compound; space group; theory; remark; formation energy [eV/atom]; expt.
As4Cr3Ni; No. 164; LAK; doubtful: it includes the strain energy of another functional's geometry; -0.2; -
rock salt NZr; No. 225; PBEsol; -; -1.9; formation enthalpy -372 kJ/mol (298 K)